DFT-PBEsol predicts that Ti₃Ta₅C₄ (P3m1, #156) has a lattice constant a of 3.044 Å, a lattice constant c of 19.60 Å, a density of 11.58 g/cm³, a mean distance to the nearest neighbour of 2.279 Å, a shortest distance from Ta to its first shell of neighbours of 2.138 Å and a longest distance from Ta to its first shell of neighbours of 3.044 Å. DFT-PBE predicts that SnSi₇C₈ (R3m, #160) (+1% uniaxial deformation along [112̄0]) has a lattice constant a of 3.159 Å, a lattice constant c of 62.17 Å, a density of 3.791 g/cm³, a mean distance to the nearest neighbour of 1.904 Å, a shortest distance from Sn to its first shell of neighbours of 2.060 Å and a longest distance from Sn to its first shell of neighbours of 2.213 Å. DFT-PBE predicts that MgCoAu (Amm2, #38) (at 5 GPa) has a lattice constant a of 4.285 Å, a lattice constant b of 8.456 Å, a lattice constant c of 4.974 Å, a density of 10.33 g/cm³, a mean distance to the nearest neighbour of 2.581 Å and a shortest distance from Mg to its first shell of neighbours of 2.650 Å. PBE+U gives NaGdSi2O6 (P-1) a lattice constant a of 5.572 Å, a lattice constant b of 9.526 Å and a lattice constant c of 9.864 Å. DFT-PBE gives MgZn₂HgSe₄ (Pmm2, #25) ((001)-plane biaxial strain: -1%) a lattice constant a of 4.139 Å, a lattice constant b of 8.249 Å, a lattice constant c of 6.060 Å, a density of 5.390 g/cm³, a mean distance to the nearest neighbour of 2.526 Å and a shortest distance from Mg to its first shell of neighbours of 2.580 Å. DFT-PBEsol predicts that KMgYN₂ (P4̄m2, #115) (at 4 GPa) has a lattice constant a of 4.038 Å, a lattice constant c of 5.957 Å, a density of 3.083 g/cm³, a mean distance to the nearest neighbour of 2.347 Å, a shortest distance from Mg to its first shell of neighbours of 2.209 Å and a longest distance from Mg to its first shell of neighbours of 2.209 Å. PBE+D3(BJ) gives Ta2Se3Te (P3m1) a lattice constant a of 3.486 Å, a lattice constant c of 25.07 Å, a density of 9.142 g/cm³ and a mean distance to the nearest neighbour of 2.628 Å. DFT-PBEsol gives HfWTi2O8 (Cmm2) a lattice constant a of 6.595 Å, a lattice constant b of 6.706 Å, a lattice constant c of 6.041 Å, a density of 7.285 g/cm³ and a mean distance to the nearest neighbour of 1.962 Å. Experimentally, NaH2N (Fddd) has a = 8.949, b = 10.456, c = 8.061 Å (on the paper's own axes) and a density of 1.39 g/cm³ (298 K). DFT-PBEsol gives α-NaH₂N a lattice constant a of 7.777 Å, a lattice constant b of 9.018 Å, a lattice constant c of 10.14 Å, a density of 1.457 g/cm³, a mean distance to the nearest neighbour of 1.381 Å and a shortest distance from N to its first shell of neighbours of 1.035 Å. DFT-r2SCAN gives HfZr₃N₄ (P3̄m1, #164) (ordering with P3̄m1 symmetry, 25% of pairs unlike) a lattice constant a of 3.173 Å, a lattice constant c of 21.89 Å, a density of 8.844 g/cm³ and a mean distance to the nearest neighbour of 2.280 Å. DFT-PBEsol gives KBiHf2O6 (Amm2) (at 15 GPa) a lattice constant a of 8.040 Å, a lattice constant b of 5.614 Å, a lattice constant c of 5.675 Å, a density of 9.090 g/cm³ and a mean distance to the nearest neighbour of 2.085 Å. DFT-PBE predicts that In₄GaAlP₆ (Pm, #6) (+3% uniaxial deformation along [100]) has a lattice constant a of 7.327 Å, a lattice constant b of 4.064 Å, a lattice constant c of 10.00 Å, a density of 4.138 g/cm³, a mean distance to the nearest neighbour of 2.476 Å and a shortest distance from P to its first shell of neighbours of 2.399 Å. DFT (LDA) gives Hg₂Cd₂SeSTe₂ (Pmm2, #25) ((001)-plane biaxial strain: +0.5%) a lattice constant a of 4.403 Å, a lattice constant b of 17.64 Å, a lattice constant c of 6.108 Å, a density of 6.945 g/cm³, a mean distance to the nearest neighbour of 2.630 Å and a shortest distance from Hg to its first shell of neighbours of 2.587 Å. As measured, unstrained MnAs (P63/mmc) has a density of 6.17 g/cm³ (powder, 293 K). DFT-PBEsol predicts that MnAs (Pnma, #62) ((001)-plane biaxial strain: -1.5%) has a lattice constant a of 5.339 Å, a lattice constant b of 3.322 Å, a lattice constant c of 6.045 Å, a density of 8.045 g/cm³, a mean distance to the nearest neighbour of 2.326 Å and a shortest distance from As to its first shell of neighbours of 2.326 Å. DFT-PBEsol predicts that IrPt7 (Cmmm) (-0.5% biaxial strain in the (001) plane) has a lattice constant a of 5.504 Å, a lattice constant b of 10.99 Å, a lattice constant c of 3.931 Å, a density of 21.76 g/cm³, a mean distance to the nearest neighbour of 2.728 Å and a shortest distance from Pt to its first shell of neighbours of 2.720 Å. DFT (LDA) gives GeSc₂TiO₆ (R3, #146) ((0001)-plane biaxial strain: +1%) a lattice constant a of 5.289 Å, a lattice constant c of 14.15 Å, a density of 4.454 g/cm³, a mean distance to the nearest neighbour of 1.989 Å, a shortest distance from O to its first shell of neighbours of 1.881 Å and a longest distance from O to its first shell of neighbours of 2.160 Å. DFT-PBEsol predicts that BaSnCO (P3m1) (at 1 GPa) has a lattice constant a of 3.758 Å, a lattice constant c of 6.534 Å, a density of 5.903 g/cm³, a mean distance to the nearest neighbour of 2.218 Å, a shortest distance from Ba to its first shell of neighbours of 2.402 Å and a longest distance from Ba to its first shell of neighbours of 2.402 Å. DFT-r2SCAN predicts that MgCdZn₂S₄ (Amm2, #38) has a lattice constant a of 3.925 Å, a lattice constant b of 7.848 Å, a lattice constant c of 11.26 Å, a density of 3.788 g/cm³, a mean distance to the nearest neighbour of 2.382 Å and a shortest distance from Cd to its first shell of neighbours of 2.515 Å. DFT-PBE predicts that CoAg₂Al₅ (P3̄m1, #164) (+1.6% uniaxial deformation along [0001]) has a lattice constant a of 2.855 Å, a lattice constant c of 17.91 Å, a density of 5.378 g/cm³, a mean distance to the nearest neighbour of 2.703 Å, a shortest distance from Al to its first shell of neighbours of 2.451 Å and a longest distance from Al to its first shell of neighbours of 2.922 Å. DFT-r2SCAN predicts that HfTiIr₂Si₄ (Pm, #6) (-1% uniaxial deformation along [010]) has a lattice constant a of 4.694 Å, a lattice constant b of 3.840 Å, a lattice constant c of 6.504 Å, a density of 10.24 g/cm³, a mean distance to the nearest neighbour of 2.415 Å and a shortest distance from Hf to its first shell of neighbours of 2.462 Å. DFT-PBE predicts that Ti₂TaNbN₄ (P2/m, #10) (at 8 GPa) has a lattice constant a of 5.254 Å, a lattice constant b of 3.027 Å, a lattice constant c of 5.295 Å, a density of 8.891 g/cm³, a mean distance to the nearest neighbour of 2.129 Å and a shortest distance from Nb to its first shell of neighbours of 2.193 Å. PBE+D3(BJ) predicts that Bi₄Te₃SSe₂ (Pm, #6) (-3% uniaxial deformation along [001]) has a lattice constant a of 7.397 Å, a lattice constant b of 4.297 Å, a lattice constant c of 9.752 Å, a density of 7.785 g/cm³, a mean distance to the nearest neighbour of 2.914 Å and a shortest distance from Bi to its first shell of neighbours of 2.733 Å. As measured, Cs2AgInCl6 (Fm-3m) has a = 10.481 Å (cubic double perovskite (elpasolite), powder XRD). DFT-PBEsol predicts that elpasolite Cs₂AgInCl₆ has a lattice constant a of 10.38 Å, a density of 4.163 g/cm³ and a mean distance to the nearest neighbour of 2.772 Å. DFT-PBE gives GaAl₅N₆ (P31m, #157) ((112̄0)-plane biaxial strain: +1%) a lattice constant a of 5.475 Å, a lattice constant c of 5.112 Å, a density of 3.641 g/cm³, a mean distance to the nearest neighbour of 1.911 Å, a shortest distance from N to its first shell of neighbours of 1.898 Å and a longest distance from N to its first shell of neighbours of 1.996 Å.